First-principles data

[GW (G0W0 from PBE)] ZrTiO4 (space group P-4m2): calculated smallest direct gap = 3.973 eV [observed: ZrTiO4 (alloy, Pbcn): band gap 3.65 eV (diffuse reflectance at room temperature)]
[B3LYP] InGaSeTe (space group R3m), +1.5% biaxial strain in the (0001) plane, other dimensions held (remark: doubtful: the step to a band edge, which was taken from another method's bands, may not hold here): calculated smallest direct gap = 0.454 eV
[GGA-PBE] LaY₂LuO₆ (space group Pm), applied [001]–[010] shear of +4.5%: calculated smallest direct gap = 4.081 eV
[HSE06@PBE] w-BN (space group P63mc), -0.75% biaxial strain in the (0001) plane: calculated smallest direct gap = 10.07 eV [observed: BN (hexagonal layered, P63/mmc): smallest direct gap 6.36 eV (film, 300 K, photocurrent excitation spectroscopy)]
[GGA-PBE] K₄P₃Br₃ (space group Cm): calculated smallest direct gap = 1.898 eV
[HSE06@PBE] Tl2Na2OBr2 (space group I4/mmm): calculated smallest direct gap = 1.635 eV
[r²SCAN] α-LiAlO₂, -1.5% axial strain in the [0001] direction: calculated smallest direct gap = 7.652 eV
[PBE0@PBE] Li₈HfO₆ (space group R3̄), -1.2% equibiaxial strain in (112̄0): calculated smallest direct gap = 8.272 eV
[LDA (VWN)] hexagonal La₂O₂S (space group P3̄m1), -0.75% equibiaxial strain in (0001): calculated smallest direct gap = 2.943 eV
[PBE0@PBE] MgZn3O4 (space group Amm2): calculated smallest direct gap = 3.872 eV [observed: Mg0.25Zn0.75O (alloy, wurtzite, P63mc): band gap 3.8 eV (film, 300 K, optical absorption)]
[HSE06@PBE] Zr₂GeSiO₈ (space group I4̄), +3% equibiaxial strain in (110): calculated smallest direct gap = 5.940 eV
[GW (G0W0 from PBE)] AlB₂N₂P (space group Cm): calculated smallest direct gap = 2.614 eV
[HSE06@PBE] Ge₅SnN₈ (space group I4̄): calculated smallest direct gap = 3.003 eV
[PBE0@PBE] LuTaO₄ (space group R3̄m): calculated smallest direct gap = 5.629 eV
[r²SCAN] ScBN₂ (space group P3m1): calculated smallest direct gap = 2.495 eV
[DFT-LDA] HfSi₂O₆ (space group C222), applied [100]–[010] shear of +3.6%: calculated smallest direct gap = 5.026 eV
[GFN1-xTB (tight binding)] WMo₃S₈ (space group Pmm2), +0.75% equibiaxial strain in (010) (remark: doubtful: it relaxed to a cell whose proportions differ from the given one's by over 8%): calculated smallest direct gap = 1.164 eV
[WC] LaTaO₄ (space group Cmmm): calculated smallest direct gap = 2.634 eV
[HSE06@PBE] tetragonal LaOF (space group P4/nmm): calculated smallest direct gap = 7.307 eV
[HSE06@PBE] Ba2InSbO6 (space group R-3), on the lattice of Ba2BiSbO6: calculated smallest direct gap = 1.208 eV
[r²SCAN] ScAl₃N₄ (space group Cm): calculated smallest direct gap = 4.205 eV
[HSE06+D3(BJ)] GaAl₃S₆ (space group R3): calculated smallest direct gap = 3.109 eV
[HSE] AlBN₂ (space group P3m1): calculated smallest direct gap = 3.992 eV
[GGA-PBEsol] InGaN₂ (space group Cm): calculated smallest direct gap = 0.589 eV [observed: In0.5Ga0.5N (alloy, wurtzite, P63mc): band gap 1.75 eV (film, 295 K, optical absorption)]
[DFT-LDA] KI, sheet, on the lattice of TlI: calculated smallest direct gap = 4.103 eV
[HSE] Ca₂OI₂ (space group Cmmm): calculated smallest direct gap = 3.086 eV
[HSE06@PBE] theta-Al₂O₃, -2% equibiaxial strain in (001): calculated smallest direct gap = 6.870 eV [observed: unstrained Al2O3 (α (sapphire), R-3c): band gap 8.8 eV]
[GW (G0W0 from PBEsol)] Bi₂InGaO₆ (space group P6̄m2): calculated smallest direct gap = 2.783 eV
[HSE] MgCdSn₂O₆ (space group R3): calculated smallest direct gap = 3.310 eV
[HSE06@PBE] Sr₂ZnN₂ (space group I4/mmm), -1% equibiaxial strain in (001): calculated smallest direct gap = 1.742 eV
[PBE0@PBE] 2H-AlP, -3.6% equibiaxial strain in (112̄0): calculated smallest direct gap = 3.481 eV [observed: unstrained AlP (zincblende, F-43m): smallest direct gap 3.62 eV (300 K, excitonic gap, photoluminescence)]
[r²SCAN] Sc2GaAlO6 (space group Cm), -3% uniaxial strain along [010]: calculated smallest direct gap = 3.408 eV